## ordered In₀.₅Ga₀.₅As₀.₅P₀.₅ [R3m, No. 160]
Boltzmann equation in r²SCAN+rVV10 results
share of the lattice thermal conductivity that is tunnelling between modes at 300 K by the Boltzmann equation in r2SCAN: 0.00 %
ratio of the best direction's lattice thermal conductivity to the worst's at 300 K by the Boltzmann equation in r2SCAN: 1.11
lattice thermal conductivity in its worst direction at 300 K by the Boltzmann equation in r2SCAN: 20.34 W/(m K)
mean width of the phonons, as a share of their frequency, at 300 K by the Boltzmann equation in r2SCAN: 1.00 %
mean lattice thermal conductivity in r2SCAN with dispersion forces at 300 K: 21.83 W/(m K)

## Sc2PdB3C3Bi [P3]
Boltzmann equation in r²SCAN results
share of the lattice thermal conductivity that is tunnelling between modes at 300 K by the Boltzmann equation in r2SCAN: 1.48 %
mean width of the phonons, as a share of their frequency, in r2SCAN at 300 K: 3.3 %

## GeSbSe [C2/m, No. 12]
Boltzmann equation in r²SCAN+rVV10 results
share of the lattice thermal conductivity that is tunnelling between modes at 300 K by the Boltzmann equation in r2SCAN: 1.40 %
ratio of the best direction's lattice thermal conductivity to the worst's at 300 K by the Boltzmann equation in r2SCAN: 4.73
lattice thermal conductivity in its worst direction at 300 K by the Boltzmann equation in r2SCAN: 1.23 W/(m K)
mean width of the phonons, as a share of their frequency, at 300 K by the Boltzmann equation in r2SCAN: 1.38 %
mean lattice thermal conductivity in r2SCAN with dispersion forces at 300 K: 3.18 W/(m K)

## GeSi3O8 [P3221]
Boltzmann equation in r²SCAN results
share of the lattice thermal conductivity that is tunnelling between modes at 300 K by the Boltzmann equation in r2SCAN: 13.33 %
ratio of the best direction's lattice thermal conductivity to the worst's at 300 K by the Boltzmann equation in r2SCAN: 2.29
lattice thermal conductivity in r2SCAN at 300 K in the worst direction: 3.20 W/(m K)
mean width of the phonons, as a share of their frequency, at 300 K by the Boltzmann equation in r2SCAN: 1.67 %
mean lattice thermal conductivity at 300 K by the Boltzmann equation in r2SCAN: 4.64 W/(m K)

## ordered Mg₀.₅Cd₀.₅Te₀.₅Se₀.₅ [R3m, No. 160]
Boltzmann equation in r²SCAN+rVV10 results
share of the lattice thermal conductivity that is tunnelling between modes at 300 K by the Boltzmann equation in r2SCAN: 0.84 %
ratio of the best direction's lattice thermal conductivity to the worst's at 300 K by the Boltzmann equation in r2SCAN: 1.25
lattice thermal conductivity in its worst direction at 300 K by the Boltzmann equation in r2SCAN: 5.61 W/(m K)
mean width of the phonons, as a share of their frequency, in r2SCAN with dispersion forces at 300 K: 1.5 %
mean lattice thermal conductivity at 300 K by the Boltzmann equation in r2SCAN: 6.55 W/(m K)

## antifluorite K₂O
Boltzmann equation in r²SCAN results
share of the lattice thermal conductivity that is tunnelling between modes at 300 K by the Boltzmann equation in r2SCAN: 7.00 %
ratio of the best direction's lattice thermal conductivity to the worst's at 300 K by the Boltzmann equation in r2SCAN: 1.00
lattice thermal conductivity in its worst direction at 300 K by the Boltzmann equation in r2SCAN: 3.89 W/(m K)
mean width of the phonons, as a share of their frequency, at 300 K by the Boltzmann equation in r2SCAN: 7.40 %
mean lattice thermal conductivity in r2SCAN at 300 K: 3.89 W/(m K)

## ordered Sn₀.₁Ge₀.₅Si₀.₄ [P1, No. 1]
Boltzmann equation in r²SCAN results
share of the lattice thermal conductivity that is tunnelling between modes at 300 K by the Boltzmann equation in r2SCAN: 0.22 %
ratio of the best direction's lattice thermal conductivity to the worst's at 300 K by the Boltzmann equation in r2SCAN: 1.05
lattice thermal conductivity in its worst direction at 300 K by the Boltzmann equation in r2SCAN: 25.36 W/(m K)
mean width of the phonons, as a share of their frequency, at 300 K by the Boltzmann equation in r2SCAN: 0.38 %
mean lattice thermal conductivity in r2SCAN at 300 K: 25.9 W/(m K)

## chalcopyrite ZnSnP2 [I-42d]
Boltzmann equation in r²SCAN results
share of the lattice thermal conductivity that is tunnelling between modes at 300 K by the Boltzmann equation in r2SCAN: 0.45 %
ratio of the best direction's lattice thermal conductivity to the worst's at 300 K by the Boltzmann equation in r2SCAN: 1.02
lattice thermal conductivity in its worst direction at 300 K by the Boltzmann equation in r2SCAN: 37.97 W/(m K)
mean width of the phonons, as a share of their frequency, at 300 K by the Boltzmann equation in r2SCAN: 0.36 %
mean lattice thermal conductivity in r2SCAN at 300 K: 38.28 W/(m K)
experiment: thermal conductivity 4.2 W/(m K) (polycrystal, 300 K, flash thermal diffusivity)

## CaNaKSiS₄ [Cc, No. 9]
Boltzmann equation in r²SCAN results
share of the lattice thermal conductivity that is tunnelling between modes at 300 K by the Boltzmann equation in r2SCAN: 15.01 %
ratio of the best direction's lattice thermal conductivity to the worst's at 300 K by the Boltzmann equation in r2SCAN: 1.55
lattice thermal conductivity in its worst direction at 300 K by the Boltzmann equation in r2SCAN: 1.20 W/(m K)
mean width of the phonons, as a share of their frequency, at 300 K by the Boltzmann equation in r2SCAN: 2.19 %
mean lattice thermal conductivity in r2SCAN at 300 K: 1.52 W/(m K)

## SnGa₂ZnP₄ [Pc, No. 7]
Boltzmann equation in r²SCAN+rVV10 results
share of the lattice thermal conductivity that is tunnelling between modes at 300 K by the Boltzmann equation in r2SCAN: 0.23 %
ratio of the best direction's lattice thermal conductivity to the worst's at 300 K by the Boltzmann equation in r2SCAN: 1.11
lattice thermal conductivity in its worst direction at 300 K by the Boltzmann equation in r2SCAN: 46.08 W/(m K)
mean width of the phonons, as a share of their frequency, at 300 K by the Boltzmann equation in r2SCAN: 0.42 %
mean lattice thermal conductivity in r2SCAN with dispersion forces at 300 K: 47.9 W/(m K)

## Sc₂SeS₂ [Immm, No. 71]
Boltzmann equation in r²SCAN results
share of the lattice thermal conductivity that is tunnelling between modes at 300 K by the Boltzmann equation in r2SCAN: 1.46 %
ratio of the best direction's lattice thermal conductivity to the worst's at 300 K by the Boltzmann equation in r2SCAN: 1.68
lattice thermal conductivity in its worst direction at 300 K by the Boltzmann equation in r2SCAN: 7.47 W/(m K)
mean width of the phonons, as a share of their frequency, at 300 K by the Boltzmann equation in r2SCAN: 1.35 %
mean lattice thermal conductivity at 300 K by the Boltzmann equation in r2SCAN: 9.93 W/(m K)

## In₇As₅S₃ [Cm, No. 8]
Boltzmann equation in r²SCAN+rVV10 results
share of the lattice thermal conductivity that is tunnelling between modes at 300 K by the Boltzmann equation in r2SCAN: 2.63 %
ratio of the best direction's lattice thermal conductivity to the worst's at 300 K by the Boltzmann equation in r2SCAN: 2.89
lattice thermal conductivity in its worst direction at 300 K by the Boltzmann equation in r2SCAN: 1.89 W/(m K)
mean width of the phonons, as a share of their frequency, at 300 K by the Boltzmann equation in r2SCAN: 1.81 %
mean lattice thermal conductivity at 300 K by the Boltzmann equation in r2SCAN: 4.10 W/(m K)
mean lattice thermal conductivity in r2SCAN with dispersion forces at 300 K in grains of 50 nm: 1.6 W/(m K)

## ZnCd₂Se₃ [Imm2, No. 44]
Boltzmann equation in r²SCAN+rVV10 results
share of the lattice thermal conductivity that is tunnelling between modes at 300 K by the Boltzmann equation in r2SCAN: 1.94 %
ratio of the best direction's lattice thermal conductivity to the worst's at 300 K by the Boltzmann equation in r2SCAN: 1.17
lattice thermal conductivity in its worst direction at 300 K by the Boltzmann equation in r2SCAN: 4.71 W/(m K)
mean width of the phonons, as a share of their frequency, at 300 K by the Boltzmann equation in r2SCAN: 2.32 %
mean lattice thermal conductivity at 300 K by the Boltzmann equation in r2SCAN: 5.08 W/(m K)
experiment: ZnCd2Se3 (alloy, P63mc): thermal conductivity 2.449 W/(m K) (295 K, photopyroelectric diffusivity and effusivity)

## BeZnTe₂ [P4̄m2, No. 115]
Boltzmann equation in r²SCAN+rVV10 results
share of the lattice thermal conductivity that is tunnelling between modes at 300 K by the Boltzmann equation in r2SCAN: 0.19 %
ratio of the best direction's lattice thermal conductivity to the worst's at 300 K by the Boltzmann equation in r2SCAN: 1.20
lattice thermal conductivity in r2SCAN with dispersion forces at 300 K in the worst direction: 18.9 W/(m K)
mean width of the phonons, as a share of their frequency, at 300 K by the Boltzmann equation in r2SCAN: 0.50 %
mean lattice thermal conductivity at 300 K by the Boltzmann equation in r2SCAN: 21.38 W/(m K)

## SrY2Te4 [P2/m]
Boltzmann equation in r²SCAN+rVV10 results
share of the lattice thermal conductivity that is tunnelling between modes at 300 K by the Boltzmann equation in r2SCAN: 3.50 %
ratio of the best direction's lattice thermal conductivity to the worst's at 300 K by the Boltzmann equation in r2SCAN: 1.77
lattice thermal conductivity in its worst direction at 300 K by the Boltzmann equation in r2SCAN: 2.67 W/(m K)
mean width of the phonons, as a share of their frequency, at 300 K by the Boltzmann equation in r2SCAN: 1.19 %
mean lattice thermal conductivity at 300 K by the Boltzmann equation in r2SCAN: 3.82 W/(m K)

## Zr₇Ba₂O₁₆ [R3̄, No. 148]
Boltzmann equation in r²SCAN results
share of the lattice thermal conductivity that is tunnelling between modes at 300 K by the Boltzmann equation in r2SCAN: 13.83 %
ratio of the best direction's lattice thermal conductivity to the worst's at 300 K by the Boltzmann equation in r2SCAN: 1.33
lattice thermal conductivity in its worst direction at 300 K by the Boltzmann equation in r2SCAN: 4.46 W/(m K)
mean width of the phonons, as a share of their frequency, at 300 K by the Boltzmann equation in r2SCAN: 2.55 %
mean lattice thermal conductivity in r2SCAN at 300 K: 5 W/(m K)